DFT results

Calculations on TiIr7 (space group Fm-3m) (biaxially strained by -2% in the (001) plane) with HSE06 (remark: without LO-TO splitting) yield a maximum zone-center phonon frequency (no LO-TO splitting) of 235 cm^-1.
Calculations on Ag2AsS3 (space group Imm2) (biaxially strained by -4.5% in the (100) plane) with r2SCAN (remark: without LO-TO splitting) yield a maximum zone-center phonon frequency (no LO-TO splitting) of 390 cm^-1.
Calculations on Cu4Al3GaGe4 (space group I4mm) with r2SCAN (remark: without LO-TO splitting) yield a maximum zone-center phonon frequency (no LO-TO splitting) of 320 cm^-1.
With HSE06+D3, we obtain for BeSe (space group P4/nmm) (remark: without LO-TO splitting) a maximum zone-center phonon frequency (no LO-TO splitting) of 634 cm^-1. As measured, BeSe (F-43m) has a highest zone-centre phonon of 501 cm⁻¹ (film, Raman scattering).